| compound | space group | system | functional | volume in r2SCAN+D4 [Å³ per atom] | lattice energy in r2SCAN+D4 [kJ/mol] | lattice energy in r2SCAN+D4, without its dispersion term [kJ/mol] | experiment |
|---|---|---|---|---|---|---|---|
| SiF4 | I-43m | parts: molecules | r2SCAN+D4 | 14.76 | 40.1 | 22.7 | volume 15.83 Å³/atom (diffraction) |